According to r2SCAN+rVV10, B1 H5 Li3 P1 [Cm, monoclinic] has a volume of 10 Å³/atom. According to r2SCAN+rVV10, cubic ZnIn2S4 [Fd-3m] has a formation energy of -0.8 eV/atom. According to r2SCAN+rVV10, Cl1 O4 V1 [P1, triclinic] has a computed band gap of 1.4 eV. According to r2SCAN, without spin-orbit coupling, Br5 In4 Rb1 [P4/mmm, tetragonal] has an electron effective mass of 0.33 m_e. At the r2SCAN+rVV10 level, Pt2 Sb1 Te2 [R3m, rhombohedral] shows a volume of 24 Å³/atom. According to HSE06, KNb2Cl11 [P-1] has a computed least direct gap of 3.18 eV. At the HSE06 level, ordered Mg0.5Cd0.5SnO3 [R3, rhombohedral] shows a computed least direct gap of 3.63 eV, a density of 6.48 g/cm³ and an energy above competing phases of 27 meV/atom. According to the Bethe-Salpeter equation (on r2SCAN's bands), benitoite-type BaTiSi3O9 (gap: G0W0) has a binding energy of the lowest singlet exciton by the Bethe-Salpeter equation of 1.671 eV, a height of the first bright exciton above the lowest singlet of 14 meV, a separation of the lowest singlet from the first that isn't dark of 14 meV, a total oscillator strength of the first bright exciton of 0.38 per nm³, a best-polarised oscillator strength of the first bright exciton of 1.1 per nm³ and a height of the lowest singlet exciton above the lowest triplet of 228.2 meV. Experiment gives LiInTe2 (I-42d) a band gap of 1.46 eV (chalcopyrite). At the r2SCAN level, chalcopyrite LiInTe2 shows a computed least direct gap of 1.91 eV. At the the Bethe-Salpeter equation (on r2SCAN's bands) level, Ba2 Ni1 O5 Ti1 [P4/mmm, tetragonal] shows a binding energy of the lowest singlet exciton by the Bethe-Salpeter equation of 0.682 eV, a separation of the lowest singlet from the first that isn't dark of 682 meV and a height of the lowest singlet exciton above the lowest triplet of 619.6 meV. According to r2SCAN+D4, I1 Lu1 S1 [Pmmn, orthorhombic] has a formation energy of -2.0 eV/atom. At the r2SCAN level, In2 Pt1 Ru1 Sn2 [R-3m, rhombohedral] shows a formation energy of -0.3 eV/atom. According to TASK, Ge2 Li4 N6 Sr3 [C2/m, monoclinic] has a computed excess of the least direct gap over the band gap in TASK of 0.11 eV. At the r2SCAN+D4 level, Hf1 Pt1 S2 Se2 [R-3m, rhombohedral] shows a volume of 23 Å³/atom. At the r2SCAN+rVV10 level, CsInSBr2 [P21/c] shows a formation energy of -1.3 eV/atom. According to r2SCAN+D4, Al1 C2 Li1 N4 [I-42d, tetragonal] has a formation energy of -0.6 eV/atom. According to r2SCAN, Ag2 Mn1 P2 [P-3m1, trigonal] has a volume of 17 Å³/atom. Experimentally, Ba1 O3 Th1 (Pm-3m) has a volume of 17.98 Å³/atom (diffraction). According to r2SCAN, Ba1 O3 Th1 [Imma, orthorhombic] has a volume of 18 Å³/atom. According to r2SCAN+rVV10 with independent particles and HSE06's gap, ordered Rb3.5Na0.5ZnO3 [P-1, triclinic] has an electronic permittivity by independent particles of 3.07, a Abbe number of 19.5, a spread of the onset of absorption between polarisations of 0.69 eV, a limiting solar efficiency of a film 500 nm thick of 2.5 % and an absorption coefficient at 589 nm of 0.00 per μm. According to r2SCAN+rVV10, Lu2Ir2Ge [Immm] has a magnetic moment of 0.0 μB/atom. According to r2SCAN, Ca1 Ge1 Pb2 S4 [R-3m, rhombohedral] has a computed least direct gap of 0.98 eV. At the r2SCAN level, TiCu2Zn [Fm-3m] shows a magnetic moment of 0.0 μB/atom. At the PET-OMat, quasi-harmonic to first order, on a structure that the potential relaxed and DFT didn't level, La3 O1 Sc1 [Pm-3m, cubic] shows a mean linear thermal expansion at 300 K by a learned potential of 11.9 10⁻⁶/K, a mean linear thermal expansion from 300 to 1000 K by a learned potential of 12.5 10⁻⁶/K, a mean Grüneisen parameter at 300 K by a learned potential of 1.29, a thermal pressure coefficient at 300 K by a learned potential of 1.90 MPa/K, a thermal expansion along a at 300 K by a learned potential of 11.9 10⁻⁶/K and a thermal expansion along b at 300 K by a learned potential of 11.9 10⁻⁶/K. According to a learned potential, at 300 K with vibrations, on a structure that the potential relaxed and DFT didn't, Ge4 Ir3 La2 [Cmcm, orthorhombic] has a volume at 300 K with vibrations by a learned potential of 19.42 Å³ per atom.